Simulation summary

formula	symmetry	case	theory	remark	result	expt.
triclinic KAsO3 (potassium metaarsenate)	P-1	-	hybrid DFT (HSE06)	-	calculated bandgap energy 5.4 eV	-
orthorhombic TiPd3Al	Cmcm	-	DFT (r2SCAN)	-	K_0 175 GPa	-
MnRu3	P63/mmc	-	DFT (r2SCAN)	-	magnetization M 0.3 μB per atom	-
lanarkite-type dilead molybdate	-	-	r2SCAN+rVV10	-	magnetization M 0.0 μB per atom	-
PtCuSn2	P-3m1	-	DFT (r2SCAN)	-	D_calc 10.55 g/cc; energy above the convex hull of competing phases 7 meV atom⁻¹; atomization energy per atom 4.32 eV atom⁻¹; N(E_F) 0.34 per eV per atom	-
Zn3TeS2	Cc	(101) surface	DFT (r2SCAN)	-	surface energy per unit area 0.4 J m-2	-
alpha-bismuth ferrite	-	neutral O vacancy, O-rich	r2SCAN+U	-	defect formation energy 3.9 eV	-
tetragonal Tl2Ba2CuO6 (Tl-2201)	I4/mmm	-	DFT (r2SCAN)	-	cell volume per atom 16 A^3/atom	Tl2Ba2CuO6 (Cmce): volume 15.87 Å³/atom (diffraction)
SrPbGeO4	P212121	-	DFT (r2SCAN)	-	formation energy -2.2 eV atom⁻¹	-
trigonal LaMnSbO6	P312	-	DFT (r2SCAN)	-	formation energy -2.4 eV atom⁻¹	-
rhombohedral PtSi64	R-3m	Fe interstitial defect	the study of a defect in HSE06 (with r2SCAN's lattice and size correction)	-	donor ionisation energy E_C − E_D calculated with HSE06 0.60 eV; distance of the deepest charge transition level from the closer band edge, calculated with HSE06 0.24 eV	-
monoclinic Nb2S	C2/m	-	DFT (r2SCAN)	-	formation energy -0.8 eV atom⁻¹	-
Ni2TiSi	P63/mmc	(11-20) surface, no spin	DFT (r2SCAN)	-	surface energy per unit area 2.5 J m-2	-
tetragonal AgZnGaSe3	I-42d	-	hybrid DFT (HSE06)	-	calculated E_g (direct) 1.53 eV; calculated E_gap with SO coupling 1.45 eV	-
Ba2Sc2O5	Ima2	face: (0 1 0)	a search for surface states (r2SCAN)	-	calculated surface band gap 2.91 eV	-
monoclinic Hf2NbC2	C2/c	-	DFT (PBEsol)	-	K_0 199 GPa	-
cubic ZnSe (zinc selenide)	Fm-3m	-	r2SCAN+rVV10	-	shear modulus of elasticity 43 GPa; elastic modulus (E) 111 GPa	ZnSe (F-43m): shear modulus 29.1 GPa, Young's modulus 70 GPa (polycrystal, CVD)
monoclinic Gd2W4O15	P21/c	N interstitial defect	DFT (r2SCAN)	with one O atom pushed out of its site	N–host binding energy for a single guest atom -3.57 eV; volume change on inserting one N atom 7.6 Å³	-
rhombohedral ordered ZnTe0.25Se0.75	R3m	-	DFT (r2SCAN)	-	D_calc 5.38 g/cc; energy above the convex hull of competing phases 23 meV atom⁻¹; atomization energy per atom 2.72 eV atom⁻¹	-
rhombohedral ZnInAsTe	R3m	-	the study of doping limits (r2SCAN+rVV10, against HSE06's band edges)	-	upper limit of the Fermi level under n-type doping, measured down from the CBM -0.103 eV	-
tungstenite (tungsten disulfide)	P63/mmc	Rh-for-W substitution	r2SCAN+rVV10, against HSE06's band edges	-	position of the defect's donor level below E_CBM 1.50 eV; defect acceptor level above the valence band edge 0.82 eV; energy separation between the deepest defect level and the nearest band edge 0.76 eV	-
Ag2ZnGeTe2Se2	P1	start: r²SCAN	G₀W₀@r2SCAN	-	smallest vertical quasi-particle gap at the G₀W₀ level with an r²SCAN reference 1.08 eV; lowest direct bandgap relative to the fundamental bandgap (one-shot GW from r2SCAN) 0.00 eV	-
orthorhombic Cu2MgSiSe3S	Pmn21	(110) facet	DFT (r2SCAN)	-	surface energy per unit area 0.3 J m-2	-
monoclinic Sr8Ca15TiSb16	Cm	-	HSEsol	-	magnetization M 0.1 μB per atom	-